Simulation summary

Within optPBE-vdW, PtAgGa2 (Pmc21) (remark: doubtful) is found to have a density of states N(E) averaged over approximately EF ± 0.4 eV of 0.295 states/eV per atom.
Pu₂Pd₂In (100) (P4/mbm, tetragonal) (film thickness 3.7 Å) was studied in DFT-LDA (remark: not the ground state), where its density of states N(E) averaged over approximately EF ± 0.2 eV equals 4.759 states/eV per atom, its degree of spin polarisation around EF equals 87.93 % and its maximum atom-resolved spin moment equals 5.001 μ_B.
Within r2SCAN+SOC, Zn replacing Al in IrCuAl₂ (Fm-3m, cubic) (1 out of 16) is found to have a density of states N(E) averaged over approximately EF ± 0.4 eV of 0.357 states/eV per atom.
Within LAK, Cr6GaAs (Pm-3) is found to have a density of states N(E) averaged over approximately EF ± 0.4 eV of 0.710 states/eV per atom.
BaAuGe (11-20) (P-6m2, hexagonal) (film thickness 11.1 Å) was studied in DFT-LDA (remark: doubtful: it includes the strain energy of another functional's geometry), where its γ_surf equals 0.98 J m-2.
SrB₆ (110) (Pm-3m, cubic) (film thickness 8.9 Å) was studied in hybrid DFT (HSE06), where its calculated band gap equals 0.00 eV. In experiments on bulk SrB6 (cubic hexaboride (CaB6 type), Pm-3m), the band gap is 1.0 eV (20 K, ARPES).
BaGaAl (100) (P4/nmm, tetragonal) (film thickness 8.9 Å) was studied in DFT (r2SCAN), where its γ_surf equals 0.77 J m-2.
Pd₂BiO₄ (P-1, triclinic) was studied in DFT-LDA, where its density of states N(E) averaged over approximately EF ± 0.4 eV equals 0.241 states/eV per atom.
Within hybrid DFT (HSE06), AlGeO₃ (10-10) (P-31m, trigonal) (film thickness 8.4 Å) is found to have a calculated lowest direct band-gap energy E_dir of 4.590 eV.
Within mBEEF, BaPd₂InAl (P4/nmm, tetragonal) (remark: doubtful) is found to have a density of states N(E) averaged over approximately EF ± 0.2 eV of 0.578 states/eV per atom.
Within SG4, the (110) surface of Ni4ZnAl3 (P4/mmm) (4.0 Å film) (remark: doubtful) is found to have a density of states N(E) averaged over approximately EF ± 0.2 eV of 0.655 states/eV per atom.
Within DFT (r2SCAN), CuIrS₂ (100) (P2/m, monoclinic) (film thickness 17.7 Å) is found to have an electron affinity of 3.50 eV.
Vanadium replacing Ta (site 2 of 2) in Ta₂WMoSe₈ (P3m1, trigonal) (1 out of 6) was studied in rVV10, where its lattice parameter along the a axis equals 3.420 angstrom, its lattice parameter c equals 26.12 angstrom, its average distance from the dopant site to its 6 nearest neighbors equals 2.561 angstrom and its volume change per atom equals -0.484 %.
Within DFT (PBEsol), a neutral Mo vacancy in W2Mo (Cmmm) (24-atom cell, W-rich) is found to have a defect formation energy of 3.59 eV.
Within HSEsol, YAgSi (Pnma, orthorhombic) is found to have a density of states N(E) averaged over approximately EF ± 0.4 eV of 0.143 states/eV per atom.
Within MS0, Ti₃Sn₆S₆P₂Se₁₀ (Cm, monoclinic) (intermediate pair) is found to have a density of states N(E) averaged over approximately EF ± 0.4 eV of 0.351 states/eV per atom.
AlB2-type NbB₂ was studied in PBEsol+DMFT, where its largest long-lived d-shell local moment in the paramagnetic state equals 0.032 μ_B and its largest instantaneous d-shell magnetic moment equals 1.677 μ_B.
Within HISS, the (101) surface of Pt4AgCu5 (P4/mmm) (8.1 Å film) is found to have an E_vac − EF of 4.75 eV.
Se replacing B in YNi₃AuB (P-31m, trigonal) (1 out of 6) was studied in r2SCAN+rVV10, where its density of states N(E) averaged over approximately EF ± 0.4 eV equals 0.476 states/eV per atom.
Within vdW-DF3-opt2, a neutral vacant vanadium site in Ta₄V₃ (P6/mmm, hexagonal) (28-atom supercell) is found to have a density of states N(E) averaged over approximately EF ± 0.4 eV of 1.097 states/eV per atom.
BaRh₂In (11-20) (R-3m, rhombohedral) (film thickness 6.9 Å) was studied in DFT (r2SCAN), where its γ_surf equals 1.00 J m-2.
LaBSiO5 (P31) was studied in DFT (r2SCAN), where its calculated largest Eg near the Fermi energy equals 5.000 eV and its calculated energy gap between occupied and unoccupied states equals 5.000 eV.
BaSrCu₆O₈ (Immm, orthorhombic) was studied in DFT (r2SCAN) (remark: doubtful), where its maximum atom-resolved spin moment equals 0.570 μ_B and its formation energy referenced to the Cmmm phases of BaCu₃O₄ and SrCu₃O₄ equals 2.733 meV/atom.
Within DFT (PBEsol), MnCo₂PdNi₄ (P-4m2, tetragonal) is found to have a density of states N(E) averaged over approximately EF ± 0.4 eV of 1.387 states/eV per atom, a degree of spin polarisation around EF of -31.66 % and a maximum atom-resolved spin moment of 2.941 μ_B.